Sn$_2$SiGe$_3$ in Imm2, no. 44, biaxially strained by -0.5% in the (001) plane
functional: DFT-PBEsol
volume per atom: 25.9 Å3/atom

open-framework silicon (Si24) in Cmcm, no. 63
functional: PET-OMAD-S (machine-learned potential)
volume per atom: 21.6 Å3/atom
experiment: Si (Fd-3m): volume 20.02 Å³/atom (diffraction)

HfTiMo2S8 in C2/m
functional: DFT-r2SCAN
volume per atom: 19.5 Å3/atom

rutile TiO2 in P42/mnm, +0.75% uniaxial strain along [001]
functional: PET-MAD-S 1.6 (machine-learned potential)
volume per atom: 10.4 Å3/atom
experiment: unstrained TiO2 (P42/mnm): volume 10.41 Å³/atom (diffraction)

HfTi$_3$Si$_4$ in Pmmm, no. 47, uniaxially strained by -1% along [010]
functional: PET-OMAD-S (machine-learned potential)
volume per atom: 14.9 Å3/atom

K$_2$NaAlAs$_2$ in Ibam, no. 72
functional: DFT-PBE
volume per atom: 28.0 Å3/atom

Pd in Fm-3m
functional: SCAN
volume per atom: 14.8 Å3/atom
experiment: volume 14.75 Å³/atom (diffraction)

tetragonal molybdenum monoboride, uniaxially strained by +1% along [110]
functional: DFT-PBEsol
volume per atom: 10.2 Å3/atom
experiment: unstrained MoB (I41/amd): volume 10.23 Å³/atom (diffraction)

Sn$_2$S$_2$SeTe in P3m1, no. 156, biaxially strained by -1% in the (0001) plane
functional: DFT (LDA)
volume per atom: 24.6 Å3/atom

Al2Cu in P-3m1, +1.2% biaxial strain in the (0001) plane
functional: EAM (force field)
volume per atom: 14.0 Å3/atom
experiment: unstrained Al2Cu (I4/mcm): volume 14.96 Å³/atom (diffraction)

AlPS$_4$ (aluminum thiophosphate) in P-42c, no. 112
functional: PET-MAD-S 1.6+D3(BJ) (machine-learned potential)
volume per atom: 24.2 Å3/atom
experiment: AlPS4 (P222): volume 23.99 Å³/atom (diffraction)

LaYC$_2$I$_2$ in Cm, no. 8, biaxially strained by +1.2% in the (001) plane
functional: vdW-DF-cx
volume per atom: 26.2 Å3/atom

KIn$_2$CSb in P4mm, no. 99
functional: DFT-PBE
volume per atom: 29.3 Å3/atom

Ga$_7$P$_6$As in R3m, no. 160
functional: DFT-PBE
volume per atom: 21.3 Å3/atom

MgZnO$_2$ in P3m1, no. 156
functional: PET-MAD-S 1.6 (machine-learned potential)
volume per atom: 11.8 Å3/atom

TaN (tantalum nitride) in P-62m, no. 189, biaxially strained by +1% in the (0001) plane
functional: PET-OMat-S (machine-learned potential)
volume per atom: 11.7 Å3/atom
experiment: unstrained TaN (P-62m): volume 11.34 Å³/atom (diffraction)

FeTaS$_4$ in P-6m2, no. 187, biaxially strained by -1.5% in the (0001) plane
functional: PBE+D3(BJ)
volume per atom: 16.9 Å3/atom

CaMg$_2$As$_2$ in P-3m1, no. 164
functional: PET-OMat-S+D3(BJ) (machine-learned potential)
volume per atom: 22.6 Å3/atom
experiment: volume 23.26 Å³/atom (diffraction)

Co2AlBi in P21, -1% uniaxial strain along [010]
functional: DFT-PBE
volume per atom: 15.1 Å3/atom

2H-tungsten diselenide, biaxially strained by -0.5% in the (0001) plane
functional: GFN1-xTB (tight binding)
volume per atom: 18.7 Å3/atom
experiment: unstrained WSe2 (P63/mmc): volume 20.26 Å³/atom (diffraction)

GeSi$_7$ in P3m1, no. 156
functional: GFN1-xTB (tight binding)
volume per atom: 22.2 Å3/atom

HfTiSi$_2$ in R-3m, no. 166
functional: PET-OMAD-S (machine-learned potential)
volume per atom: 17.2 Å3/atom

Hg$_2$ZnS$_2$Se in P3m1, no. 156, uniaxially strained by -1% along [1-100]
functional: Stillinger-Weber (force field)
volume per atom: 24.1 Å3/atom

MoReS$_4$ in R3m, no. 160
functional: PBE+D3(BJ)
volume per atom: 17.1 Å3/atom